CuNi2W in P4/mmm, tetragonal by DFT-LDA -> volume 11.6 Å³/atom
AgAuIn4 in P4/mmm, tetragonal by r2SCAN+SOC -> volume 23.7 Å³/atom
NaSr2LaS4 in P2/m by PET-OMAD-S (machine-learned potential) -> volume 25.7 Å³/atom
AgLiPd6Pt4 in I4/mmm, tetragonal by r2SCAN meta-GGA -> volume 15.0 Å³/atom
SrMgPd2Zn2 in P-3m1 by r2SCAN+SOC -> volume 20.1 Å³/atom
BeGeTe4Zn in I-4, tetragonal by mBEEF -> volume 29.2 Å³/atom
AlGaN3Sc in Imm2, orthorhombic, at 5 gigapascals by PET-OMAD-S (machine-learned potential) -> volume 9.5 Å³/atom
BaAgGe in P-6m2 by DFT-LDA -> volume 26.8 Å³/atom
Zn2SeS in R3m by HSE06 hybrid DFT (remark: doubtful: the cell may not be fully relaxed) -> volume 18.1 Å³/atom
InFeF6 in P-1 by r2SCAN+rVV10 -> volume 12.9 Å³/atom
ordered Sr0.5Ca0.5TiN2 in P4mm, tetragonal by r2SCAN meta-GGA -> volume 14.0 Å³/atom
Al3AsSb2 in P3m1, at 0.5 GPa by TPSS -> volume 27.4 Å³/atom
ordered NaIn0.5Ga0.5Se2 in I-4, tetragonal by WC -> volume 28.4 Å³/atom
Mg3RhSi2Y3 in P-62m, hexagonal by DFT (PBEsol) -> volume 20.7 Å³/atom
Li2O in P4_2/mnm, tetragonal, relaxed from the Pnnm structure by rigid-ion Morse (force field) -> volume 10.0 Å³/atom; vs expt.: Li2O (Fm-3m): volume = 8.18 Å³/atom (diffraction)
K2PbSe2 in P-3m1 by PET-OMAD-S (machine-learned potential) -> volume 32.1 Å³/atom